Simulation summary

At the r2SCAN meta-GGA level, alpha-BeSO₄ shows a V/N of 11.6 A^3/atom. When it is measured, the volume is 11.59 Å³/atom (diffraction).

According to r2SCAN meta-GGA, the (113) surface of ThMnCoSn2 (space group P4/nmm) has an E_surf of 1.11 J/m^2.

According to r2SCAN meta-GGA, triclinic Ba₂AgC (space group P-1) has an E_form of -0.17 eV per atom.

According to r2SCAN meta-GGA, VWSn2 (space group C2/m) has a V/N of 21.0 A^3/atom.

At the r2SCAN meta-GGA level, rock salt CaO (space group Fm-3m) shows a B0 of 117 GPa. In experiments on CaO (Fm-3m), the bulk modulus is 105.9 GPa (polycrystal, 298 K, adiabatic).

According to r2SCAN meta-GGA, trigonal Sr₂Mg₃S₅ (space group P3) has a mass density of 3.09 g/cm³, an energy above the lowest-energy combination of other phases of 101 meV per atom and an atomisation energy per atom of 4.24 eV per atom.

According to r²SCAN+U, trigonal Na₂FeAlMo₂O₁₀ (space group P3m1) has a mass density of 3.81 g/cm³ and an energy above the lowest-energy combination of other phases of 78 meV per atom.

According to r²SCAN+rVV10, hexagonal Ti₂RuO₇ (space group P6₃/mmc) has a mass density of 4.25 g/cm³, an energy above the lowest-energy combination of other phases of 298 meV per atom and an atomisation energy per atom of 5.76 eV per atom.

At the r2SCAN meta-GGA level, trigonal Ba₃Ca₂O₅ (space group P3) shows a V/N of 18.6 A^3/atom.

According to r²SCAN+U+rVV10, MnFe3In2O9 (space group Cmcm) has a B0 of 187 GPa.

At the r2SCAN meta-GGA level, cubic Ta₃Mo₃C (space group Fd-3m) shows a V/N of 15.3 A^3/atom.

At the r2SCAN meta-GGA level, orthorhombic Ca₃AlAs₃ (space group Cmce) shows a shear modulus of elasticity of 27 GPa and a Young's modulus (Y) of 69 GPa.